First-principles data

[HSE06] GeSeS (space group P21/c): calculated least direct gap = 3.07 eV
[r2SCAN] BaSe3 (barium selenide) (space group P-421m): calculated least direct gap = 1.40 eV [expt.: smallest direct gap 1.7 eV (powder, optical absorption edge)]
[HSE06] Ba(O2)3 (space group C2/c): calculated least direct gap = 1.29 eV
[HSE06] La3InTe6 (space group Cmc21): calculated least direct gap = 1.70 eV